Ti3Pd4Ag (space group Pmma), Li substituting for Pd (site 2 of 2), 1 in 16; DFT (r2SCAN); lattice parameter a: 9.115 angstrom; lattice parameter b: 5.689 angstrom; c: 4.776 angstrom; mean distance between the dopant and its 12 nearest neighbours: 2.810 angstrom; ΔV/V (per-atom volumes): 0.050 %
Rh3Pt (space group P63/mmc, No. 194), (0001)-oriented surface, 6.6 Å thin film; DFT-PBEsol; DOS within ~0.2 eV of EF: 1.840 states/eV per atom
Cd2HgTe3 (space group Imm2), (100) surface, 9.2 Å film; r2SCAN+D3(BJ)-ATM+SOC (remark: doubtful: it includes the strain energy of another functional's geometry); surface energy σ: 0.3 J/m²
BiTeO4 (space group Cc, No. 9), point defect Te_Bi× (8-fold site), 24-atom supercell, elemental reference states; hybrid DFT (HSE06) (remark: doubtful: it includes the strain energy of another functional's geometry); formation enthalpy: 3.0 eV
SrCa2Ga2 (space group I4/mmm, No. 139), (100)-oriented surface, 9.7 Å thin film; vdW-DF; vacuum work function: 1.6 eV
HgB2C8N8 (space group P-3m1); r2SCAN+D3(BJ); lattice parameter a: 7.821 angstrom; c: 5.896 angstrom; vs measured: a = 7.817, c = 6.017 Å
ScAu8Ga2 (space group P-1, No. 2); hybrid DFT (HSE06); calculated energy band gap: 0.0 eV
Mn2Cr3WB8 (space group C2, No. 5); DFT-PBEsol; average distance between Cr and its 7 nearest neighbours: 2.185 angstrom; average distance between W and its 7 nearest neighbours: 2.227 angstrom
MnCoPtZn (space group F-43m, No. 216), point defect Au_Co, 1/8 substitution; DFT (r2SCAN) (remark: doubtful); M_tot per cell: 40.33 μ_B
Ba3V2O8 (barium orthovanadate) (space group R-3m, No. 166), point defect Ru_V, 1/8 substitution; vdW-DF-cx; calculated largest energy gap near the Fermi level: 2.170 eV; calculated gap between the highest occupied and lowest unoccupied levels: 0.000 eV; vs measured: undoped Ba3V2O8 (R-3m): band gap 3.8 eV (powder, diffuse reflectance)
Co2HfSi2 (space group I4/mmm), Au substituting for Si, 1 in 10; hybrid DFT (HSE06); DOS within ~0.4 eV of EF: 0.316 states/eV per atom
HfZrCN (space group P3m1); DFT (r2SCAN); DOS within ~0.4 eV of EF: 0.217 states/eV per atom